Compound	Space group	System	Theory	Theoretical electronic band gap [eV]	expt.
TaO₂F (tantalum dioxyfluoride)	P4/mmm, No. 123	-1.5% [110] uniaxial strain	HSE06@PBE	3.4	unstrained TaO2F (perovskite-type with empty A site, Pm-3m): band gap = 4.1 eV (powder, diffuse reflectance)